Simulation summary

BLYP predicts that Pt3Sn [Pmmn] (on the lattice of Ni3Sn) has an electronic density of states near the Fermi level (within about 0.2 eV) of 0.302 states/eV per atom.
DSH predicts that orthorhombic Se2Si [Ibam, #72] has a computed E_g (direct) of 3.817 eV and a median optical transition energy E_med of 8.230 eV.
DFT (r2SCAN) predicts that tetragonal CrFe5In2 [I4/mmm, #139] (remark: doubtful) has a volume per atom of 15 Å³ per atom.
MACE-MPA-0 (machine-learned potential) predicts that tetragonal Co4CuPt5 [P4/mmm, #123] has a second-order elastic constant C44 of 121.6 GPa, a Poisson's ratio (Voigt–Reuss–Hill average) of 0.306, a longitudinal wave velocity of the polycrystalline aggregate of 4.792 km s⁻¹, a polycrystalline transverse sound velocity of 2.533 km s⁻¹ and a Debye temperature (elastic) of 353.2 K.
r2SCAN+D3(BJ) predicts that monoclinic Br4C [C2/c, #15] (at 8 GPa) (remark: without LO-TO splitting) has a top zone-centre optical mode of 679 cm-1.
PET-MAD-S 1.6+D3(BJ) (machine-learned potential) predicts that tetragonal HgMgSe4Zn2 [I-4, #82] has a bulk modulus of 55 GPa.
DFT (PBEsol) gives Pd3Au2AgPb2 [Amm2] a volume per atom of 18 Å³ per atom.
Experiment gives Se (P3221) a smallest direct gap of 1.95 eV (at an unstated temperature). rVV10 gives orthorhombic Se [C2221, #20] a computed E_g (direct) of 1.236 eV.
M11 gives monoclinic MgPbSnTe3 [C2, #5] a computed band gap of 4.5 eV.
SevenNet-l3i5 (machine-learned potential) gives rhombohedral Be2Cd3Te5 [R3m, #160] (remark: without LO-TO splitting) a top zone-centre optical mode of 445 cm-1.
DFT (PBEsol) gives rhombohedral CrFe5Pt [R3m, #160] a volume per atom of 12 Å³ per atom.
DFT (PBEsol) gives NaLiRaSnSe4 [I-4] (-0.8% biaxial strain in the (001) plane) a volume per atom of 28 Å³ per atom.
EAM (force field) predicts that tetragonal Ag6Co2Ti3Zr5 [I4mm, #107] (at 10 GPa) has a volume per atom of 17 Å³ per atom.
In the lab, MoS2 (P63/mmc) shows an electron mass of 0.85 m_e (approximate, electron-doped surface layer, density of order 1e13 cm-2, ARPES). vdW-DF-cx predicts that hexagonal MoS2 [P-6m2, #187] (at 2 GPa) has an electron effective mass m* of 0.63 mₑ.
MACE-MPA-0 (machine-learned potential) gives orthorhombic S8Ti5Zr [Cmmm, #65] a volume per atom of 17 Å³ per atom.
hybrid DFT (HSE06) predicts that Sc3Ag2In [P4/mmm] has an electronic density of states near the Fermi level (within about 0.2 eV) of 0.486 states/eV per atom.
hybrid DFT (HSE06) gives tetragonal CuGa2NiPt4 [P4/mmm, #123] an E_f of -0.6 eV atom⁻¹.
Measurements on Ga2Rh2Sr (Fddd) find a = 5.732, b = 10.513, c = 13.437 Å (X-ray diffraction, on the paper's own axes). DFT (r2SCAN) gives orthorhombic Ga2Rh2Sr [Fddd, #70] a cell length a of 5.784 Å, a length of lattice vector b of 10.51 Å, a lattice parameter c of 13.40 Å, a calculated density of 7.063 g/cc and a ⟨d_NN⟩ of 2.586 Å.
DFT (r2SCAN) gives Co3Pd5 [P4/mmm] (-1.5% biaxial strain in the (001) plane) a magnetic moment per atom of 1.0 μB/atom.
In experiments on AlGa2N3 (alloy, P63mc), the band gap is 4.09 eV (film, photoluminescence peak). GW (G0W0 from HSE06) gives trigonal AlGa2N3 [P3m1, #156] (ε_biax = +2% in the (0001) plane, all other strains zero) a computed band gap of 4.1 eV.
DFT (r2SCAN) gives rhombohedral Cd2Pb3Se5 [R-3m, #166] an electron effective mass m* of 0.20 mₑ.
DFT (PBEsol) gives orthorhombic Cs2NiRh2S4 [Cmme, #67] a computed E_g (direct) of 0.276 eV.
hybrid DFT (HSE06) gives a sheet of ZrSnSSe3 (+1% uniaxial strain in its plane, at right angles to a shortest lattice vector) an ionization energy of 6.5 eV.
In experiments on GeTe (halite, Fm-3m) at ambient pressure, the density is 6.14 g/cm³. In experiments on GeTe (rocksalt, Fm-3m) at ambient pressure, a = 6.01 Å. DFT (r2SCAN) predicts that cubic GeTe [Fm-3m] (at 2 GPa) has a cell length a of 5.906 Å, a calculated density of 6.456 g/cc, a ⟨d_NN⟩ of 2.953 Å, a shortest center-to-vertex distance in the Ge coordination polyhedron of 2.953 Å, a longest Ge–X distance (X = first-shell neighbor) of 2.953 Å and a volumetric change of -3.410 %.